BaRu2O8 (C2/m), (110) surface plane, 4.7-Å-thick slab by HSE06 hybrid DFT (remark: doubtful) → calculated band gap E_g 1.30 eV
Ti3CuZn2 (P4/mmm), (110) surface plane, 3.9-Å-thick slab by HSE03 → calculated band gap E_g 0.00 eV
NiCu3 (P4/mmm), (110) surface plane, 7.1-Å-thick slab by HISS → calculated band gap E_g 0.00 eV; vs experiment: bulk Cu0.75Ni0.25 (alloy, Fm-3m): band gap 0 eV (metallic, no gap)
Sr3SiN3 (R-3) by M08-SO → calculated band gap E_g 2.07 eV
Zn2PN3 (Cmc2_1) by WC → calculated band gap E_g 2.80 eV; vs experiment: band gap 3.8 eV (powder, 295 K, diffuse reflectance)
Ta8Zn (I4/mmm), (110) surface plane, 13.6-Å-thick slab by HSE06 hybrid DFT → calculated band gap E_g 0.00 eV
InGaSTe (R3m), two-dimensional crystal, 2L by HISS → calculated band gap E_g 2.03 eV
Cu4MnTe3Se (Cm) by DFT (PBEsol) → calculated band gap E_g 0.00 eV
BaSrBiF2 (I4mm) by HSE06 hybrid DFT → calculated band gap E_g 0.00 eV
Rb3AuI2 (I4/mmm), (100) surface plane, 5.1-Å-thick slab by SOGGA → calculated band gap E_g 3.22 eV
Au8Ag3, thin film exposing the (100) face, around 13 Å thick, {510} surface in the parent cubic setting, substitutional Hg on the outermost Au sites by r2SCAN meta-GGA → calculated band gap E_g 0.00 eV
Ga3AlAs3Sb (R3m), (11-20) surface plane, 4.1-Å-thick slab by HSE06 hybrid DFT → calculated band gap E_g 2.20 eV
Sc6AgTe2 (P-62m), (10-10) surface plane, 20.2-Å-thick slab by rev-vdW-DF2 → calculated band gap E_g 0.00 eV
Pd8CuIn2, thin film exposing the (100) face, thickness t ≈ 13 Å (ordered-cell indices), Sn substitution at the outermost In sites by HSE06 hybrid DFT → calculated band gap E_g 0.00 eV
Sc2Zr3C4 (C2/m), (110) surface plane, 12.5-Å-thick slab by HSE06 hybrid DFT → calculated band gap E_g 0.00 eV
Y5Ir4In (P4/mmm), (110) surface plane, 9.4-Å-thick slab by r2SCAN+SOC → calculated band gap E_g 0.00 eV